DFT results

Os₁₂Ir₅B₁₇ [P6̄m2] by r2SCAN meta-GGA → ΔEf -0.24 eV/atom
VSbF8 [P1] by r2SCAN+rVV10 → maximum atomic magnetic moment μ_max 0.74 μB, magnetization 0.00 T, FM stabilisation energy against the most favourable competing order -4 meV per magnetic atom
Ag₂MgSnS₄ [P4̄2m] by r2SCAN meta-GGA → bulk modulus B0 57 GPa
Si₂BP [I4̄2d] by HSE06 hybrid DFT → theoretical bandgap 0.95 eV
CaAgVO₄ [P1̄], NM calculation by r2SCAN+U → atomic volume 13.3 Å3/atom [experimental value: CaAgVO4 (Pnma): volume = 13.83 Å³/atom (diffraction)]
Mg₃MnFe₄Mo₄O₁₆ [P2] by r2SCAN+U (remark: the magnetic order is undecided) → maximum atomic magnetic moment μ_max 4.11 μB, magnetization 0.00 T, FM stabilisation energy against the most favourable competing order -256 meV per magnetic atom
Co₃MnSe₄ [P2/m] by r2SCAN+rVV10 → ΔEf -0.38 eV/atom
Ni₂Pd₆H [Fm3̄m] by r2SCAN meta-GGA → ΔEf 0.01 eV/atom
NaReSiO₆ [P2/c] by r2SCAN meta-GGA → atomic volume 13.6 Å3/atom
Fe₃GaO₆ [R3̄] by r2SCAN+U → atomic volume 10.1 Å3/atom
ErNi₂ScO₅ [P2₁/c] by r2SCAN+U → ΔEf -2.74 eV/atom
GaAlO₃ [R3̄] by AFQMC on cohesion (with the RPA's size correction) → AFQMC cohesive energy 5.70 eV/atom, relative correlation contribution to the cohesive energy 34 %
CuGaCrO4 [Imma] by r2SCAN+U → ΔEf -1.85 eV/atom
PbCuO₂ [P3̄m1] by r2SCAN+U+rVV10 → theoretical bandgap 0.64 eV
Cu2RuTe3 [Pmn21] by the learned potential PET-MAD, at its own relaxed structure and not DFT's → V0 (MLIP-relaxed structure) 20.74 Å3/atom, formation energy from a machine learning potential at its own optimized geometries -0.177 eV/atom, MLIP energy above competing phases (MLIP-relaxed structures) 56 meV atom⁻¹
orthorhombic BeSiN2 [Pna21] by an optimally tuned hybrid (PBE-based) → theoretical difference between the minimum direct gap and the fundamental gap with the optimally tuned hybrid functional 0.17 eV, tuned amount of Fock exchange in the short range 29.8 %, quadratic spread of the Wannier function used to tune the functional 1.22 Å²
potassium copper trichloride [Cmcm] by r2SCAN+U → ΔEf -1.34 eV/atom [experimental value: KCuCl3 (P21/c): formation enthalpy = -667 kJ/mol (single crystal, 298.15 K)]
Ta₂CuB₂ [P4/mbm] by r2SCAN meta-GGA → theoretical bandgap 0.00 eV
Li6Ni2MnSc2VMo4O16 [P222] by r2SCAN+U → bulk modulus B0 145 GPa
FeCrO3 [C2/m] by HSE06 hybrid DFT → atomic volume 10.7 Å3/atom
FePd6Au [I41/amd], (001) surface by r2SCAN meta-GGA → surface energy per unit area 1.65 J/m2
Ba3Cr2S7 [P21/m] by r2SCAN meta-GGA → ΔEf -1.53 eV/atom
Fe₃Si₄O₁₂ [P1̄] by r2SCAN+U+rVV10 → shear modulus μ 35.7 GPa, Young's modulus 92.3 GPa
Ca₄AuSb₃ [C2/m] by r2SCAN meta-GGA → net spin moment 0.00 Bohr magnetons per atom